First-principles data

1. Si₂GeSn (No. 156), -3% (101̄0) biaxial strain: PET-OMat-S (machine-learned potential) energy relative to the unstrained cell 19.06 meV/atom, mean in-plane stress, positive in tension -4.175 GPa
2. EuAg₄Sb₂ (No. 166): HSE06 hybrid DFT volume 23.4 Å³/atom; vs experiment: volume 22.72 Å³/atom (295 K, diffraction)
3. HfSi₅C₆ (No. 146): r2SCAN meta-GGA (remark: without LO-TO splitting) highest zone-center phonon frequency 890 cm-1
4. CdMg₃O₄ (No. 115): PET-OMat-S (machine-learned potential) lowest optical phonon at the zone centre (negative if imaginary) 88.97 cm⁻¹